Eu5Pb3 (I4/mcm): theory against experiment

### Volume
| source | value | notes |
|---|---|---|
| expt. | 33.75 Å³/atom | diffraction |
| r²SCAN | 33.7 Å³/atom | calculated |

### Density
| source | value | notes |
|---|---|---|
| expt. | 8.35 g/cm³ | W5Si3 type |
| r²SCAN | 8.51 g/cm³ | calculated |